{"formula": "HfGeO4", "sg": "I41/amd", "xc": "PBEsol", "C13 [GPa]": 143.2, "C33 [GPa]": 457.2, "C44 [GPa]": 90.34, "isotropic Poisson ratio (VRH)": 0.315, "longitudinal wave velocity of the polycrystalline aggregate [km/s]": 6.646, "transverse elastic wave velocity in the polycrystal [km/s]": 3.453}
{"formula": "ordered Fe₃Ge₀.₅Si₀.₅", "sg": "No. 123", "case": "Mn on the Fe site (Mn_Fe) (next to 8 Fe and 4 Ge), 1 out of 24", "xc": "PBEsol", "lattice parameter a [Å]": 3.559, "cell length c [Å]": 7.105, "average of the 12 shortest interatomic distances from the doping site [Å]": 2.538, "atomic volume change ΔΩ/Ω0 [%]": 0.088}
{"formula": "Lu2BiO2", "case": "(101) film, about 7 Å thick (on the ordered crystal's own axes), with La for the outermost Lu", "xc": "PBEsol", "calculated electronic band gap [eV]": 0.00}
{"formula": "Mn4Cr3Ru", "sg": "Pmmm", "xc": "OFR2", "remark": "doubtful", "magnetic moment [μB per atom]": 0.71}
{"formula": "Sr3CaFe4O12", "sg": "Amm2", "case": "neutral Sr vacancy (site 1 of 3), 40-atom cell, from the pure elements", "xc": "r2SCAN+rVV10", "remark": "doubtful: it includes the strain energy of another functional's geometry", "E_f [eV]": 9.19}
{"formula": "ScRuSi", "sg": "P-62m", "case": "Sn substituting for Si (9-fold site), 1 in 9", "xc": "HSE06", "density of states within about 0.4 eV of the Fermi energy [states/eV per atom]": 0.149}
{"formula": "Ag2 Cd1 Ge1 Se2 Te2(110) surface", "sg": "No. 42", "case": "thickness t = 6.1 Å", "xc": "PBEsol", "avg. NN distance rNN [Å]": 2.486, "slab thickness d between the centres of the outermost atoms [Å]": 6.190, "minimum interatomic distance [Å]": 2.300}
{"formula": "Ga2 In5 Pt8 Zn1", "sg": "No. 38", "xc": "r²SCAN", "In–neighbour distance averaged over the 12 closest atoms [Å]": 2.938}
{"formula": "NbSn2S6", "case": "neutral Sn vacancy in a sheet, 36-atom cell", "xc": "SOGGA", "density of states within about 0.4 eV of the Fermi energy [states/eV per atom]": 0.497}
{"formula": "Rb1 Sb1 Sr1(101) surface", "sg": "No. 129", "case": "thickness t = 9.3 Å", "xc": "vdW-DF2", "E_surf [J/m²]": 0.40}
{"formula": "Ge2 Pd4 Si2 Zr3", "sg": "No. 12", "xc": "r²SCAN", "lattice parameter a [Å]": 7.911, "unit cell dimension b [Å]": 13.32, "cell length c [Å]": 4.002}
{"formula": "Ca2 Ge1 O4", "sg": "No. 70", "xc": "PBEsol0", "isotropic shear modulus μ (Hill approximation) [GPa]": 47.04, "Young's modulus (Voigt–Reuss–Hill average) [GPa]": 122.8, "isotropic Poisson ratio (VRH)": 0.305, "longitudinal wave velocity of the polycrystalline aggregate [km/s]": 6.658, "transverse elastic wave velocity in the polycrystal [km/s]": 3.527, "θD^el [K]": 491.7}
{"formula": "TaNb4Si3", "sg": "C2/c", "xc": "HISS", "density of states within about 0.4 eV of the Fermi energy [states/eV per atom]": 0.394}
{"formula": "I2 S2 Zr1", "case": "As on the S site (As_S) (site 2 of 2) in a sheet, 1 out of 12", "xc": "r2SCAN+rVV10", "energy of substitution [eV]": 1.63}
{"formula": "V2CS", "sg": "R-3m", "case": "neutral S vacancy, 28-atom cell, from the pure elements", "xc": "LDA", "remark": "doubtful: it includes the strain energy of another functional's geometry", "E_f [eV]": 3.03}
{"formula": "Hf1 Sc1 Zn2", "case": "thin (110)-oriented layer, roughly 9 Å in thickness, outermost Hf sites occupied by Ag", "xc": "r²SCAN", "density of states within about 0.2 eV of the Fermi energy [states/eV per atom]": 0.662}
{"formula": "3R-AgInO₂", "case": "Zr on the Ag site (Zr_Ag), 1 out of 16", "xc": "MACE-MPA-0 (machine-learned potential)", "energy of substitution [eV]": -2.54}
{"formula": "O3 Ti1 Tl2(100) surface", "sg": "No. 62", "case": "thickness t = 12.6 Å", "xc": "r²SCAN", "remark": "doubtful: the cells may differ in a second way, such as a distortion that only some of them made, so their differences needn't come from the stated change", "calculated electronic band gap [eV]": 2.75}
{"formula": "C1 Ta1 Zr1", "case": "thin (110)-oriented layer, around 9 Å in thickness, indices relative to the ordered structure's axes", "xc": "HSE06", "workfunction [eV]": 2.87}
{"formula": "Cu4 Hf1 Y1(110) surface", "sg": "No. 123", "case": "thickness t = 9.4 Å", "xc": "r2SCAN+SOC", "remark": "doubtful: it includes the strain energy of another functional's geometry", "E_surf [J/m²]": 1.30}
{"formula": "Mg1 S3 Te3 Zn5", "sg": "No. 156", "case": "As on the S site (As_S) (site 1 of 3), 1 out of 9", "xc": "r²SCAN", "lattice parameter a [Å]": 4.069, "cell length c [Å]": 20.61, "average of the 4 shortest interatomic distances from the doping site [Å]": 2.440, "atomic volume change ΔΩ/Ω0 [%]": 0.183}
{"formula": "stannite Cu₂ZnGeS₄", "sg": "No. 121", "expt.": "band gap = 2.25 eV (stannite, 300 K, direct)", "xc": "AM05", "calculated largest energy gap near the Fermi level [eV]": 0.500, "calculated HOMO-LUMO energy gap ΔEHL [eV]": 0.500}
{"formula": "Au5 In1", "sg": "No. 123", "xc": "r²SCAN", "lattice parameter a [Å]": 3.608, "cell length c [Å]": 8.515}
{"formula": "Ga6 Ge1 La3 Si5", "sg": "No. 146", "xc": "BEEF-vdW", "density of states within about 0.4 eV of the Fermi energy [states/eV per atom]": 0.369}
{"formula": "Nb4N3", "sg": "Fmmm", "xc": "HSE06", "density of states within about 0.4 eV of the Fermi energy [states/eV per atom]": 0.305}
{"formula": "Al8 Sc1 V4", "sg": "No. 139", "xc": "mTASK", "density of states within about 0.4 eV of the Fermi energy [states/eV per atom]": 0.494}
{"formula": "beta-ZnP₂", "case": "In on the Zn site (In_Zn) (site 1 of 2), 1 out of 8", "expt.": "undoped ZnP2 (P21/c): band gap = 1.6 eV (a direct gap, at an unstated temperature, from exciton absorption spectra)", "xc": "rMS-RPBEl", "calculated largest energy gap near the Fermi level [eV]": 0.937, "calculated HOMO-LUMO energy gap ΔEHL [eV]": 0.000}
{"formula": "MgIn2", "sg": "I4/mmm", "case": "neutral In vacancy, 27-atom cell, Mg-rich", "xc": "LDA", "remark": "doubtful: it includes the strain energy of another functional's geometry", "E_f [eV]": 0.41}
{"formula": "Ti2GaC MAX phase", "sg": "P63/mmc", "case": "B substituting for C, 1 in 8", "xc": "HSE06", "energy of substitution [eV]": 1.54}
{"formula": "Mg2 Ni1 Si1(11-20) surface", "sg": "No. 194", "case": "thickness t = 10.2 Å", "xc": "HISS", "calculated electronic band gap [eV]": 0.00}
{"formula": "chalcopyrite AgInSe2", "sg": "I-42d", "case": "Sc substituting for Ag, 1 in 10", "xc": "PBEsol", "calculated HOMO-LUMO energy gap ΔEHL [eV]": 0.000}
{"formula": "Al3 Fe4(001) surface", "sg": "No. 139", "case": "thickness t = 9.8 Å", "xc": "PBEsol", "workfunction [eV]": 3.74}